First-principles data

## Ga3Al3P5As (space group P3m1)
PET-OMat-S+D3(BJ) (machine-learned potential) results
formation enthalpy: -0.45 eV/atom

## W2SSe3 (space group P3m1), -0.5% uniaxial strain along [1-100]
vdW-DF-C09 results
remark: doubtful
CBM effective mass: 0.48 mₑ

## In4TeSe2S (space group P3m1)
PBE+D3(BJ) results
CBM effective mass: 0.07 mₑ

## tetragonal TiCaO₃ perovskite, (001) biaxial strain, ε = +1.2%
r²SCAN results
lattice strain Δd/d_0 of the (001) planes: -0.733 %

## ordered Ge₀.₂₅Si₀.₇₅ (space group No. 156), (101̄0) biaxial strain, ε = -2%
GGA-PBE results
lowest q = 0 optical phonon frequency ν_opt (minus sign if imaginary): 76.31 1/cm

## WZ InP
LDA results
bulk modulus K: 71 GPa
experiment: InP (zincblende, F-43m): bulk modulus = 71.1 GPa (ultrasonic)

## Ag2GaAlS4 (space group Aem2)
r2SCAN+rVV10 results
CBM effective mass: 0.21 mₑ

## zb-CrSb
PET-OMat-S (machine-learned potential) results
formation enthalpy: 0.61 eV/atom
experiment: CrSb (P63/mmc): formation enthalpy = -5.999 kJ/mol, or -0.03109 eV/atom (powder, 298 K, high-temperature direct synthesis calorimetry)